First-principles data

ScNb3Re2 in Imm2, #44 was studied in PET-OMAD-S (machine-learned potential), where its shear modulus (Hill average) equals 59.56 GPa and its Young's modulus (Hill average) equals 161.7 GPa.
Within PBEsol, Hf2Au in I4/mmm, #139 is found to have a lattice constant a of 3.209 Å, a lattice constant c of 11.55 Å, a density of 15.46 g/cm³, a mean distance to the nearest neighbour of 2.942 Å and a shortest distance between two atoms of 2.942 Å. Measurements on it find a = 3.231, c = 11.606 Å (diffraction).
Within PBEsol, the (100) facet of tetragonal germanium oxide (4.4 Å thick film) is found to have an ionization potential of 8.61 eV.
Within PBE, the (010) facet of ordered MoAs0.5P0.5 in Pmc21, #26 (12.8 Å thick film) is found to have a mean distance to the nearest neighbour of 2.439 Å, a distance between the film's outermost nuclei of 11.42 Å and a shortest distance between two atoms of 2.335 Å.
A neutral In-on-Te antisite (site 2 of 2) in In4Te3 in R-3m (28-atom cell) was studied in PBE, where its density of states within about 0.4 eV of the Fermi level equals 0.401 states/eV per atom.
The point defect Pb_Sb in NaCl-type gadolinium monoantimonide (1 out of 16) was studied in r²SCAN (remark: doubtful), where its net spin moment of the cell equals 112.1 μB.
Within HSE06@PBE, a (111)-oriented film of calcium difluoride (t ≈ 13 Å, outermost F atoms replaced with Cl) is found to have an electron affinity of 2.78 eV.
Within r2SCAN+D3(BJ), ordered SrSe0.25S0.75 in Pm-3m, #221 is found to have a longitudinal speed of sound in a polycrystal of 5.043 km/s, a transverse speed of sound in a polycrystal of 2.997 km/s and an elastic Debye temperature of 325.3 K.
Within PBEsol, the point defect V_Cu^× in CuTaO3 in Cmcm, #63 (30-atom simulation cell) is found to have a net spin moment of the cell of 1 μB and a largest spin moment on one atom of 0.263 μB.
The (0001) surface of hcp Pd in P63/mmc (4.6 Å film) was studied in PBE, where its work function equals 5.23 eV. When Pd (Fm-3m) is measured, the work function is 5.12 eV (given as chemical potential of solid metal).
AuInTe2 in R3m, #160 was studied in PBEsol, where its density of states within about 0.4 eV of the Fermi level equals 0.217 states/eV per atom.
HfTa2C3 in P2/m was studied in r²SCAN, where its lattice constant a equals 5.534 Å, its lattice constant b equals 3.192 Å, its lattice constant c equals 7.821 Å and its β of the conventional cell equals 90.13 °.
Within Stillinger-Weber (force field), ordered Hg0.8Zn0.2Te in I-4m2, #119 is found to have a bulk modulus of 44 GPa.
The (11-20) facet of PbSnSeTe in R3m, #160 (4.5 Å thick film) was studied in PBEsol, where its electron affinity equals 3.65 eV.
magnesium monosulfide in P63mc, #186 was studied in LDA, where its volume equals 21.9 Å³ per atom. Experiment gives MgS (Fm-3m) a volume of 17.61 Å³/atom (diffraction).
The (001) facet of HfPdSi in Pnma, #62 (11.4 Å thick film) was studied in PET-OMat-S (machine-learned potential), where its surface energy equals 2.12 J/m².
Within PBE, the (001) facet of anatase hafnium dioxide (5.3 Å thick film) is found to have a mean distance to the nearest neighbour of 2.061 Å, a distance between the film's outermost nuclei of 3.674 Å and a shortest distance between two atoms of 2.051 Å.
ordered Mg0.5Zn0.5O in P-4m2, #115 was studied in WC, where its bulk modulus equals 132 GPa.
The point defect Cl_P^× (site 2 of 2) in Li8P2BrCl in P2/m, #10 (24-atom simulation cell) was studied in PBEsol, where its mean outward shift of the defect site's first shell of neighbours equals 0.259 Å and its largest shift of a host atom equals 0.772 Å.
Within HSE06@PBE, ordered In0.5Al0.5P in Cm, #8 is found to have a theoretical band gap of 2.05 eV. In the lab, In0.5Al0.5P (zincblende random alloy, F-43m) shows a smallest direct gap of 2.6 eV (film, low-temperature optical absorption).
The (11-20) facet of ordered Sc0.5Al0.5N in P3m1, #156 (10.0 Å thick film) was studied in PBE, where its electron affinity equals 2.09 eV.
Ca2Pd3Ge in R-3m, #166 was studied in PBEsol, where its lattice constant a equals 5.567 Å and its lattice constant c equals 12.24 Å. Experimentally, it has a = 5.619, c = 12.167 Å (single crystal, single-crystal X-ray diffraction).
The (0001) facet of MoAlSi in P3212, #153 (6.6 Å thick film) was studied in PBEsol, where its work function equals 4.21 eV.
ordered MgI1.75Br0.25 in P3m1, #156 was studied in PBE+D3(BJ), where its bulk modulus equals 18 GPa.